PbSnTe2 in R3m (-2.4% uniaxial deformation along [1-100]) was studied in DFT-PBEsol, where its wavenumber of the lowest-lying optical phonon at the Brillouin zone centre (negative if imaginary) equals 53.53 cm-1.
Co9NiIr2 in P-62m was studied in DFT (r2SCAN), where its volume equals 11.4 Å^3/atom.
AgAlS2 in P4_2/m (at the lattice parameters of AgAlSe2) was studied in DFT-PBEsol, where its theoretical smallest valence-to-conduction band gap at the same k-point equals 3.191 eV. In the lab, unstrained AgAlS2 (I-42d) shows a band gap of 3.13 eV (single crystal, room-temperature gap).
Within DFT-PBEsol, YScNi2Al4 in Amm2 (remark: without LO-TO splitting) is found to have a top zone-centre optical mode of 386 cm-1.
BaMoBiO6 in P312 (at the lattice parameters of BaMoSbO6) was studied in SevenNet-l3i5 (machine-learned potential) (remark: without LO-TO splitting), where its top zone-centre optical mode equals 706 cm-1.
Rh2ZnSi in P4/mmm (at the lattice parameters of Rh2ZnAl) was studied in hybrid DFT (HSE06), where its theoretical energy band gap equals 0.00 eV.
Ba2MgO3 in Immm was studied in mBEEF, where its effective mass of electrons equals 0.54 m_e.
Within HLE17, InCu2PSe4 in I-42m is found to have a directionally averaged hole effective mass (harmonic mean) of 1.597 m_e.
BaSnF6 in R-3m was studied in DFT-PBEsol, where its volume equals 15.0 Å^3/atom.
Within DFT (LDA), CdZn4Se4Te in Cm is found to have an E_f of -0.59 eV atom⁻¹.
YIr2GeP in I4mm was studied in DFT (r2SCAN), where its volume equals 16.5 Å^3/atom.
Ta4CP in C2/m was studied in SevenNet-0 (machine-learned potential) (remark: doubtful: it relaxed to a cell whose proportions differ from the given one's by over 8%), where its E_f equals -0.48 eV atom⁻¹.
Within DFT (r2SCAN), Ca2PtH4 in I4/mmm is found to have an effective mass of electrons of 0.18 m_e.
Within DFT-PBEsol, Zr4LiZn3 in P4/mmm is found to have a wavenumber of the lowest-lying optical phonon at the Brillouin zone centre (negative if imaginary) of 69.62 cm-1, a basal-plane ρ_e-ph at 300 K of 63.13 uOhm cm, a phonon-induced electrical resistivity in the c direction at 300 K of 83.45 uOhm cm, a dimensionless electron–phonon coupling λ_el-ph of 0.531 and an electronic MFP λ_e (T = 300 K) of 3.121 nm.
Cs2TaOI4Br in I4mm was studied in DFT (r2SCAN) (remark: without LO-TO splitting), where its top zone-centre optical mode equals 948 cm-1.
In7AlN8 in P3m1 was studied in PET-OMat-S (machine-learned potential), where its lattice thermal conductivity at 300 K, averaged over x, y and z equals 39.00 W/(m K), its lattice thermal conductivity κ_⊥ (normal to c) at 300 K equals 45.03 W/(m K), its κ_L along the c axis at 300 K equals 26.94 W/(m K) and its isotropic average of the lattice thermal conductivity tensor at 300 K in the absence of isotopic disorder equals 39.26 W/(m K).
Within DFT (r2SCAN), PtNiSi2 in Pmc2_1 (at the lattice parameters of CoNiSi2) is found to have a density of states within about 0.2 eV of the Fermi energy of 0.219 states/eV per atom.
β-BeO (+1.5% uniaxial deformation along [100]) was studied in DFT (r2SCAN), where its volume equals 7.2 Å^3/atom. Experimentally, unstrained BeO (P42/mnm) has a volume of 6.97 Å³/atom (diffraction).
Within DFT (r2SCAN), HfRu2Sb in P4/mmm is found to have a room-temperature resistivity of 52.3 uOhm cm.
CaPtAs2O8 in C2/m (+1% biaxial strain in the (001) plane) was studied in DFT (r2SCAN), where its perpendicular strain ε_⊥ along the (001) normal equals -0.963 %.
Within TM, hexagonal close-packed Ti ([11-20], [1-100] shear strain component = +3%) is found to have a density of states within about 0.2 eV of the Fermi energy of 1.061 states/eV per atom, an average band velocity magnitude at E_F of 2.826 10⁵ m/s, a strain energy of 3.081 meV atom⁻¹ and a shear component of the stress tensor of 1.719 GPa.
Within DFT (LDA), TaNi6Cd in P4/mmm is found to have a volume of 11.8 Å^3/atom.
Within RS-DDH, CsLi2SeCl in I4mm is found to have a theoretical energy band gap of 5.12 eV.
InGa2P3 in I-4m2 (at p = 8 GPa) was studied in GAM (remark: without LO-TO splitting), where its top zone-centre optical mode equals 394 cm-1.
Within DFT (r2SCAN), PdNiCuSi in I-4m2 (at the lattice parameters of PdNiCuGa) is found to have a total magnetic moment per atom of 0.00 μB per atom.
HfAlC2 in P4/mmm was studied in DFT-PBEsol, where its volume equals 11.2 Å^3/atom.
Within DFT (r2SCAN), gamma′-Pt3Al (under uniaxial strain of -2.25% in the [111] direction, other dimensions fixed) is found to have a mean distance to the closest neighbouring atom of 2.709 angstrom, a shortest Pt nearest-neighbour distance of 2.709 angstrom and a maximum first-shell bond length around platinum of 2.750 angstrom.
BiSbGeO5 in Cm was studied in BEEF-vdW, where its theoretical energy band gap equals 2.31 eV.
Within DFT-PBEsol, Ba2ZrGeO6 in P4/mmm (remark: without LO-TO splitting) is found to have a top zone-centre optical mode of 703 cm-1.
Mg2BrI3 in Pm (-1.5% uniaxial strain along [010]) was studied in HSE06+D3 (remark: without LO-TO splitting), where its top zone-centre optical mode equals 278 cm-1.
PbTiF6 in Fm-3m was studied in DFT (r2SCAN), where its directionally averaged hole effective mass (harmonic mean) equals 0.688 m_e.
Within DFT-PBEsol, Al2STe2 in Imm2 is found to have an ε_s of 10.0.